Simulation summary

MACE-MPA-0 (machine-learned potential) run on Ca3Mn2O7 in Cmcm, -2.4% biaxial strain in the (001) plane finished: average volume per atom = 11 Å^3/atom; vs observed: unstrained Ca3Mn2O7 (Cmcm): volume = 11.21 Å³/atom (diffraction)
HSEsol run on copper indium disulfide, 2D form finished: calculated direct band gap = 2.349 eV
DFT-PBE run on EuZn2CSe in P3m1 finished: cell length a = 3.863 Å, lattice parameter c = 7.063 Å, ρ_calc = 6.798 g cm⁻³, nearest-neighbor distance averaged over all atoms = 2.335 Å, minimum distance from Zn to its nearest neighbors = 2.060 Å, maximum first-shell bond length around zinc = 2.269 Å
PBE+U run on sodium manganese fluoride (NaMnF4) in P21/c finished: average volume per atom = 14 Å^3/atom; vs observed: volume = 12.81 Å³/atom (diffraction)
DFT (r2SCAN) run on α-elemental tin in Fd-3m finished: DOS within ~0.2 eV of EF = 0.031 states/eV per atom
DFT (LDA) run on intermetallic PtNi in R-3m finished: DOS within ~0.2 eV of EF = 1.544 states/eV per atom, ⟨vF⟩ = 3.293 10⁵ m/s, spin polarisation near the Fermi level = -62.73 %, maximum local spin moment = 0.772 μB; vs observed: Ni0.5Pt0.5 (alloy, Fm-3m): ordered moment = 0.28 μB (for Ni, magnetic diffuse neutron scattering)
DFT (r2SCAN) run on hafnium titanium vanadium nitride (Hf2Ti2VN5) in C2/m, biaxially strained by +2% in the (001) plane finished: average volume per atom = 11 Å^3/atom
DFT-PBE run on P2WO6 in Cmce finished: calculated band-gap energy = 0.0 eV